DFT results

| formula | space group | system | measured | theory | mean atomic volume [Å3/atom] |
|---|---|---|---|---|---|
| tantalum niobium phosphide (TaNbP2) | #44 | +1% biaxial strain parallel to (001) | - | SevenNet-l3i5 (machine-learned potential) | 16 |
| YGaAl2O6 | R32 | R32 order with 100% unlike pairs | - | DFT (PBE) | 11 |
| magnesium iridium arsenide (MgIrAs2) | #160 | external pressure of 3 GPa | - | PET-MAD-S 1.6 (machine-learned potential) | 23 |
| zinc-blende InAs | F-43m | +1.2% biaxial strain in the (111) plane | unstrained InAs (F-43m): volume 27.79 Å³/atom (diffraction) | DFT (PBEsol) | 29 |
| silver hydrogen fluoride | #166 | - | - | DFT (PBEsol) | 14 |
| lanthanum zinc titanate | #148 | -2% biaxial strain parallel to (0001) | unstrained La2ZnTiO6 (P21/c): volume 12.33 Å³/atom (diffraction) | DFT (PBEsol) | 12 |
| Co-Pd compound Co11Pd3 | #156 | - | - | DFT (PBEsol) | 12 |
| indium gallium aluminum arsenide (InGaAlAs3) | #156 | - | - | r2SCAN meta-GGA | 25 |
| TiO2-II | Pbcn | -3% biaxial strain in the (010) plane | unstrained TiO2 (P42/mnm): volume 10.39 Å³/atom (300 K, diffraction) | Buckingham (force field) | 10 |
| Co3Sn2S2 | R-3m | spins ferromagnetic | Co3Sn2S2 (R-3m): volume 15.54 Å³/atom (diffraction) | DFT (PBE) | 16 |
| cubic germanium monotelluride | #225 | - | volume 27.27 Å³/atom (diffraction) | SCAN | 26 |
| TaVCN | P3m1 | - | - | PET-OMat-S (machine-learned potential) | 10 |